Computed values

[DFT (PBEsol)] Pd6Au2CdAg3 [I4mm]: frequency of the lowest Γ-point optical mode (negative values denote imaginary frequencies) = 63.58 1/cm
[PET-MAD-S 1.6 (machine-learned potential)] Sr2Mg2SiGe [P4mm, #99]: bulk modulus = 44 GPa
[HSE06 hybrid DFT] Nb5Pd [Cmmm, #65], -2% (010) biaxial strain: electronic density of states near the Fermi level (within about 0.2 eV) = 0.651 states/eV per atom, E_strain = 12.35 meV atom⁻¹, average in-plane stress (tensile positive) = -5.556 GPa
[DFT (PBEsol)] aluminium antimonide [F-43m, #216]: volume per atom = 29.1 Å3/atom [experiment: volume = 28.86 Å³/atom (diffraction)]
[HSE06 hybrid DFT] TaAlW6 [P4/mmm, #123] (remark: doubtful: it includes the strain energy of another functional's geometry): formation energy = 0.06 eV/atom
[r2SCAN meta-GGA] ordered Hf0.75Ti0.25O2 [C2/m, #12], -1.6% (001) biaxial strain: ε(0) = 54.3
[r2SCAN meta-GGA] Nb3V2Fe [P2/m, #10]: theoretical energy gap = 0.00 eV
[HSE06 hybrid DFT] La2CuGaSb [P4/mmm, #123]: electronic density of states near the Fermi level (within about 0.2 eV) = 0.515 states/eV per atom
[DFT (PBEsol)] Mg2SrWO6 [C2/m, #12]: formation energy = -2.57 eV/atom
[DFT-LDA] HfRuSn [F-43m, #216]: electronic density of states near the Fermi level (within about 0.2 eV) = 1.467 states/eV per atom, mean Fermi speed = 2.842 10⁵ m/s, Voigt–Reuss–Hill shear modulus = 29.92 GPa, aggregate Young's modulus Y (VRH) = 84.53 GPa, elastic constant C11 = 223.4 GPa, elastic constant C12 = 129.5 GPa
[DFT (PBEsol)] AlBP2 [Pmn21, #31], +2.25% axial strain in the [100] direction: frequency of the lowest Γ-point optical mode (negative values denote imaginary frequencies) = 91.30 1/cm, directionally averaged lattice thermal conductivity κL at 300 K = 54.86 W/mK, average κL at 300 K (isotopically pure) = 55.51 W/mK
[PET-OMAD-S+D3(BJ) (machine-learned potential)] BeCdHgSe3 [Cm, #8] (remark: without LO-TO splitting): highest Γ-point phonon frequency = 501 1/cm
[WC] LaPtCu4 [F-43m, #216]: formation energy = -0.31 eV/atom
[DFT-LDA] SrSnSO6 [P312, #149]: CBM effective mass = 0.42 m₀
[vdW-DF2] SrSnSeO6 [P312, #149]: bulk modulus = 87 GPa
[r2SCAN meta-GGA] AlInN2 [P-4m2], +2% uniaxial strain along [100]: E_strain = 3.612 meV atom⁻¹, uniaxial tensile stress (negative in compression) = 4.458 GPa
[SCAN] AlB2-type ZrB2 [P6/mmm], +0.5% biaxial strain in the (10-10) plane: electronic density of states near the Fermi level (within about 0.2 eV) = 0.099 states/eV per atom, E_strain = 0.993 meV atom⁻¹, average in-plane stress (tensile positive) = 3.001 GPa
[AM05] ordered Sn0.6Ge0.4 [Imm2, #44], pressurized to 2 GPa: volume per atom = 29.1 Å3/atom
[vdW-DF3-opt2] SrCuGe3 [I4mm, #107]: electronic density of states near the Fermi level (within about 0.2 eV) = 0.245 states/eV per atom
[r2SCAN meta-GGA] GaB2N2P [I-4m2, #119]: formation energy = -0.40 eV/atom
[BEEF-vdW] Rb2CdO2 [Ibam, #72] (remark: without LO-TO splitting): highest Γ-point phonon frequency = 384 1/cm
[r2SCAN meta-GGA] CdMgSTe [Pmm2, #25]: formation energy = -0.98 eV/atom
[DFT (PBEsol)] Sc2Ge2Se7 [C2/m, #12]: formation energy = -0.69 eV/atom
[HSE06+D3] bismuthinite (bismuth trisulfide) [Pnma, #62], [010], [100] shear strain component = +3.6%: theoretical energy gap = 2.11 eV [experiment: unstrained Bi2S3 (orthorhombic, Pnma): band gap = 1.3 eV]